First-principles data

Ca3Ga3Si2SbO14 in P321, no. 150; r²SCAN; V/N 12 Å³/atom
VCl3 in C2/m; GGA-PBEsol; DOS within ~0.2 eV of E_F 1.000 states/eV per atom; spin polarization near the Fermi level 100 %; maximum local spin moment 1.786 Bohr magnetons
NbCu2CoAl2 in Pmma, -1% uniaxial strain along [010]; r2SCAN+rVV10; DOS within ~0.4 eV of E_F 0.527 states/eV per atom; strain energy per atom 0.448 meV atom⁻¹; σ (uniaxial, tension positive) -1.035 GPa
PtZr3S6Se2 in R-3m, +0.8% uniaxial strain along [0001]; HSE; mean transverse normal strain -0.158 %
YScGaN3 in Imm2, no. 44, external pressure of 5 GPa; LAK; V/N 12 Å³/atom
Sc2S2Te in Immm, no. 71, ε_biax = -1.5% in the (001) plane; r²SCAN; V/N 25 Å³/atom
W3Co2Al3 in P-62m, no. 189, ε_biax = +1.2% in the (11-20) plane; HISS; DOS within ~0.2 eV of E_F 0.311 states/eV per atom; strain energy per atom 4.211 meV atom⁻¹; average in-plane stress (σ_xx + σ_yy)/2 (tensile > 0) 4.216 GPa
Zr6SiP2 in P-62m; SevenNet-0 (machine-learned potential); V/N 19 Å³/atom
Mn5Co6Ge in Immm, no. 71; GGA-PBEsol; polycrystalline longitudinal elastic wave velocity v_l 6.599 km/s; transverse elastic wave velocity in the polycrystal 3.634 km/s; Debye temperature Θ_D from the average sound velocity 539.4 K
BaAg2MnS4 in I222; OFR2 (remark: doubtful: it includes the strain energy of another functional's geometry); enthalpy of formation -0.8 eV/atom
LiCa2RuO6 in I4/m, no. 87; GGA-PBEsol; V/N 11 Å³/atom
C6H5IN2 in P-1, no. 2; DD-RSH-CAM; theoretical band gap 3.4 eV
Fe2Pd5Ni3 in C2/m, no. 12; r²SCAN; net magnetization 1.0 μ_B/atom
RuIrCu3Al5 in Cm, no. 8; r²SCAN; a-axis length 11.70 Å; b-axis length 4.076 Å; lattice constant c 7.063 Å; crystal density 7.286 g/cm³; average nearest-neighbor distance ⟨d_NN⟩ 2.483 Å; β angle of the conventional unit cell 123.1 degrees
La6C2SnSb in Fm-3m; MACE-MPA-0 (machine-learned potential); polycrystalline longitudinal elastic wave velocity v_l 3.757 km/s; transverse elastic wave velocity in the polycrystal 2.012 km/s; Debye temperature Θ_D from the average sound velocity 222.1 K
Zr2TiSn2Se10 in P3m1, no. 156, ε_[1-100] = -1.6%, uniaxial; HSE06+D3; a-axis length 3.709 Å; lattice constant c 31.56 Å; crystal density 5.501 g/cm³; average nearest-neighbor distance ⟨d_NN⟩ 2.645 Å; minimum first-shell distance around Ti 2.562 Å; longest Ti bond length in the first coordination shell 2.598 Å
NaLuRhSb in P4222, no. 93; HSE (remark: doubtful: it includes the strain energy of another functional's geometry); enthalpy of formation -0.5 eV/atom
chalcopyrite MgSiP2, ε_[100] = -0.5%, uniaxial; GGA-PBEsol; V/N 21 Å³/atom; vs experimental value: unstrained MgSiP2 (I-42d): volume = 20.65 Å³/atom (diffraction)
LuNb2Al4 in I4/mmm, no. 139, ε_biax = +1% in the (001) plane; AM05; DOS within ~0.2 eV of E_F 0.508 states/eV per atom
LaNi2C4 in I41/amd; vdW-DF; DOS within ~0.4 eV of E_F 0.370 states/eV per atom
Y3CoAl3Si2 in P-62m; rVV10; lowest q = 0 optical phonon frequency ν_opt (minus sign if imaginary) 135.4 1/cm
Ni2Pd8Ga in C2/m, no. 12; BEEF-vdW; DOS within ~0.4 eV of E_F 1.180 states/eV per atom; spin polarization near the Fermi level -37.87 %; maximum local spin moment 0.806 Bohr magnetons
Ti2Ir2In in P4/mbm, no. 127; MACE-MPA-0 (machine-learned potential); V/N 17 Å³/atom
PtCu5 in P2/m, no. 10; optB86b-vdW; DOS within ~0.2 eV of E_F 0.314 states/eV per atom